Computed values

Rh3Co4Ag [Cm, #8] / GGA-PBEsol / near-Fermi-level density of states (DOS, window half-width ≈ 0.2 eV): 1.142 states/eV per atom / spin polarisation near the Fermi level: -20.85 % / max. atomic spin moment m_s: 1.852 μB
quadruple perovskite YCr4Cu3O12 / SevenNet-l3i5 (machine-learned potential) / isotropic shear modulus μ (Hill approximation): 75.91 GPa / Young's modulus (Voigt–Reuss–Hill average): 201.5 GPa / C11: 295.2 GPa / C12: 144.1 GPa / C44: 76.14 GPa / VRH Poisson's ratio: 0.327
beta-CuCNS [R3m, #160], uniaxial [11-20] strain of -0.8% / MACE-MPA-0 (machine-learned potential) / mean atomic volume: 17.9 Å³ per atom; vs experimental value: unstrained CuCNS (Pbca): volume = 16.53 Å³/atom (diffraction)
MgSi2 [P42/mnm, #136] / r2SCAN+rVV10 / calculated density: 1.838 g cm⁻³ / mean nearest-neighbour (NN) spacing: 2.286 Å / unit-cell parameter a: 5.162 Å / c-axis lattice parameter: 5.459 Å / average first-shell bond length around the Si site: 2.139 Å
Sr2HfPbSe6 [P4mm, #99] / r2SCAN meta-GGA / calculated density: 5.572 g cm⁻³ / mean nearest-neighbour (NN) spacing: 2.768 Å / unit-cell parameter a: 5.299 Å / c-axis lattice parameter: 10.98 Å / ⟨d⟩ from the Pb site to its 6 NNs: 2.774 Å
Cs2MgCdP2 [P-4m2] / rSCAN / calculated energy band gap: 1.19 eV
ordered BaGa0.5Al0.5 [R3m, #160] / r2SCAN meta-GGA / formation energy from the elements: -0.38 eV atom⁻¹
V4ZnAlC2 [P-6m2, #187], uniaxial [1-100] strain of +2% / r2SCAN meta-GGA / near-Fermi-level density of states (DOS, window half-width ≈ 0.2 eV): 0.585 states/eV per atom / strain energy E_s: 4.282 meV atom⁻¹ / σ_uniaxial (tensile > 0): 5.884 GPa
SrVB4 [P6/mmm] / GGA-PBEsol / formation energy from the elements: -0.37 eV atom⁻¹
Cd2ZnWO6 [P21/c, #14] / HSE06 hybrid DFT / calculated smallest direct gap: 3.989 eV
Zn3InAlSe6 [R3, #146] / r2SCAN+D3(BJ) / directionally averaged hole effective mass (harmonic mean): 0.542 m_e
AgCl3 [R-3m] / optB88-vdW / C11: 28.14 GPa / C12: 22.49 GPa / C13: 38.10 GPa / C33: 108.8 GPa / C44: -5.05 GPa
V3TeSe5 [Cm, #8] / r2SCAN+D3(BJ) (remark: doubtful: a missing or small moment may come from starting with too little spin, or none) / near-Fermi-level density of states (DOS, window half-width ≈ 0.2 eV): 0.451 states/eV per atom
CaCoNiSi2 [I-4m2, #119] / HSE06 hybrid DFT (remark: doubtful: it includes the strain energy of another functional's geometry) / formation energy from the elements: -0.47 eV atom⁻¹
Hf6HgBi2 [P-62m, #189] / r2SCAN meta-GGA / near-Fermi-level density of states (DOS, window half-width ≈ 0.2 eV): 0.505 states/eV per atom
YRu4Si6 [I-42m, #121] / PET-OMat-S (machine-learned potential) / B_0: 159 GPa
PdCd2 [C2/m, #12] / MACE-MPA-0 (machine-learned potential) / mean atomic volume: 18.8 Å³ per atom
TiNi5 [F-43m, #216] / EAM (force field) / longitudinal sound speed in the polycrystalline material: 5.268 km s⁻¹ / polycrystalline transverse sound velocity: 2.805 km s⁻¹ / θ_D^el: 405.4 K
WRu6Ti5 [Cmmm, #65] / HSEsol / calculated energy band gap: 0.00 eV
andalusite (Al2SiO5), [100], [001] shear strain component = +5.4% / r2SCAN meta-GGA (remark: doubtful: the differences between the cells may be largely numerical noise or rounding) / effective mass of electrons: 0.46 m_e
TeSe [Fm-3m, #225] / r2SCAN-L / mean atomic volume: 27.5 Å³ per atom
Y3Sc3C2 [C2/m, #12], C2/m chemical order, 61% hetero-pairs / HSE06 hybrid DFT (remark: doubtful: it includes the strain energy of another functional's geometry) / formation energy from the elements: -0.32 eV atom⁻¹
Mg2CdHg4Te7 [R3m, #160] / r2SCAN meta-GGA / mean atomic volume: 35.0 Å³ per atom
TaCoCu4 [F-43m] / MS1 / near-Fermi-level density of states (DOS, window half-width ≈ 0.2 eV): 0.410 states/eV per atom